Compound & Space group & System & Theory & Remark & Volume [Å³/atom] & observed \\
\hline
Mg3Pt2Sn4 & C2/m & - & BEEF-vdW & - & 22.1 & - \\
monoclinic AsFBr$_{2}$ & Cm & - & HSE06+D3(BJ) & doubtful: it relaxed to a cell whose proportions differ from the given one's by over 8% & 28.1 & - \\
CoNiGe2 & P21/m & - & r2SCAN meta-GGA & - & 12.7 & - \\
tetragonal Zr$_{2}$IrCo$_{3}$Si$_{4}$ & P$\bar{4}$m2 & - & DFT (PBEsol) & - & 13.7 & - \\
hexagonal CsPbGeO$_{3}$F & P$\bar{6}$m2 & - & DFT (PBEsol) & - & 20.7 & - \\
SrSb4O6Br2 & I4/mmm & +0.75% biaxial strain in the (001) plane & HSE06+D3 & - & 18.0 & - \\
hexagonal KTiCl$_{3}$ & P6$_{3}$/mmc & - & TM & - & 23.5 & - \\
Sn3Si2GeN8 & Cm & - & vdW-DF-cx & - & 11.2 & - \\
ScBiO3 & Pm-3m & - & DFT (PBEsol) & - & 13.0 & ScBiO3 (C2): volume = 13.73 Å³/atom (diffraction) \\
triclinic Hf$_{4}$ZrTiS$_{2}$Se$_{10}$ & P1 & - & r2SCAN+D3(BJ) & - & 24.2 & - \\
rhombohedral copper peroxide (CuO$_{2}$) & R$\bar{3}$m & - & DFT-LDA & - & 9.3 & CuO2 (Fmmm): volume = 18.93 Å³/atom (diffraction) \\
orthorhombic Rb$_{3}$SbO$_{4}$ & Imm2 & - & SevenNet-l3i5+D3(BJ) (machine-learned potential) & - & 23.8 & - \\
hexagonal PtZn$_{2}$Ge & P6$_{3}$/mmc & -3% biaxial strain in the (0001) plane & r2SCAN meta-GGA & - & 15.2 & - \\
orthorhombic ordered Hf$_{0.5}$Zr$_{0.5}$S & Pmma & - & SevenNet-l3i5 (machine-learned potential) & - & 17.5 & - \\
rhombohedral ordered Cd$_{0.4}$Zn$_{0.6}$S$_{0.6}$Se$_{0.4}$ & R3m & - & DFT (PBEsol) & - & 22.7 & - \\
CrN & P63/mmc & -2% uniaxial strain along [1-100] & r2SCAN meta-GGA & - & 7.9 & unstrained CrN (Fm-3m): volume = 8.92 Å³/atom (diffraction) \\